DFT results

| Compound | Symmetry | Theory | Result | experiment |
|---|---|---|---|---|
| Li4WO5 | P-1 | r2SCAN+U | calculated least direct gap 4.14 eV | optical gap 4.12 eV (powder, absorption onset in UV-Vis diffuse reflectance) |
| In5AgTe8 | P-42m | hybrid DFT (HSE06) | calculated least direct gap 1.09 eV | In5AgTe8 (alloy, I-42m): band gap 0.99 eV (UV-vis absorption) |
| Al3ScO6 | Pbcn | DFT (r2SCAN) | calculated least direct gap 4.79 eV | - |
| calcium-ferrite-type CaGa2O4 | Pnma | DFT (r2SCAN) | calculated least direct gap 4.13 eV | - |
| Fe2O3 | C2/m | hybrid DFT (HSE06) | calculated least direct gap 3.57 eV; density 4.49 g/cm³; energy above competing phases 25 meV/atom | Fe2O3 (corundum, R-3c): smallest direct gap 2.58 eV (photoelectrochemical spectral response); Fe2O3 (hexagonal, R-3c): density 5.25 g/cm³ (298 K) |
| Na6Be3B4O12 | R3c | hybrid DFT (HSE06) | calculated least direct gap 4.88 eV | - |
| In3AuPd2Ti3Li2 | P3m1 | HSEsol | calculated least direct gap 0.91 eV; calculated band gap with spin-orbit coupling 0.69 eV; density 8.27 g/cm³ | - |
| ordered BaIn1.5Ga0.5P2 | P3m1 | hybrid DFT (HSE06) | calculated least direct gap 0.59 eV | - |